Compound; Symmetry; Theory; Cell volume per atom [Å³/atom]; expt.
triclinic BaWF8; P-1; DFT (r2SCAN); 15.1; -
LaMnHfO5; P4/nmm; r2SCAN+U; 15.3; -
GeI2; Fd-3m; DFT (r2SCAN); 37.3; GeI2 (P-6m2): volume 32.94 Å³/atom (diffraction)
orthorhombic Fr6Te2S; Pnma; r2SCAN+rVV10; 49.1; -
Nb3InBi; P4/nmm; r2SCAN+rVV10; 21.4; -
orthorhombic Mg2AsN3; Cmc2_1; DFT (r2SCAN); 12.0; -
orthorhombic RbLiCl2; Cmcm; DFT (r2SCAN); 26.8; -
monoclinic Mo4C; P2_1; DFT (r2SCAN); 13.8; -
monoclinic ScVO4; P2_1/c; DFT (r2SCAN); 12.9; ScVO4 (I41/amd): volume 11.72 Å³/atom (diffraction)
orthorhombic SrNdCo3; Cmc2_1; DFT (r2SCAN); 20.3; -
Ba2SrFeN3; C2/m; DFT (r2SCAN); 18.6; -
orthorhombic Rb2PtCr2Se4; Fmmm; r2SCAN+rVV10; 26.7; -
monoclinic Cr3O8; C2/m; r2SCAN+U+rVV10; 12.4; -
orthorhombic Fe3Co3Rh2; Amm2; DFT (r2SCAN); 12.3; -
tetragonal Cr2TcO6; P4_2/mnm; r2SCAN+U; 10.1; -
Ti2MoAs5; Cm; r2SCAN+rVV10; 17.3; -
orthorhombic Hf5B2; Cmc2_1; DFT (r2SCAN); 17.0; -
triclinic NiSO3·5H2O; P1; r2SCAN+rVV10; 8.1; -
monoclinic Tm2GeTe4; P2; r2SCAN+rVV10; 31.3; -
stibnite (Sb2S3); Pnma; r2SCAN+rVV10; 26.1; volume 24.37 Å³/atom (diffraction)
trigonal RuIr11; P-3m1; DFT (r2SCAN); 14.1; -
monoclinic AgHf2Se4; P2/m; r2SCAN+rVV10; 23.2; -
orthorhombic ZrVSbO7; Cmce; r2SCAN+rVV10; 14.0; -
tetragonal Sc2MnAlBi; P4/nmm; r2SCAN+rVV10; 22.1; -
orthorhombic VCu; Cmme; DFT (r2SCAN); 12.3; -
monoclinic NiZrF7; P2_1; r2SCAN+U+rVV10; 12.0; -
monoclinic LaMg2AsS5; Cc; r2SCAN+rVV10; 20.6; -
tetragonal SiO2; I-42d; PBE0; 18.4; SiO2 (P3221): volume 12.54 Å³/atom (diffraction)
orthorhombic YPt; Cmcm; DFT (r2SCAN); 22.1; -
hexagonal ZnAlN; P6_3mc; DFT (r2SCAN); 13.9; -
orthorhombic Ca4NiO5; Immm; r2SCAN+U; 12.8; -
Co3MnSe4; P-4m2; r2SCAN+rVV10; 21.6; -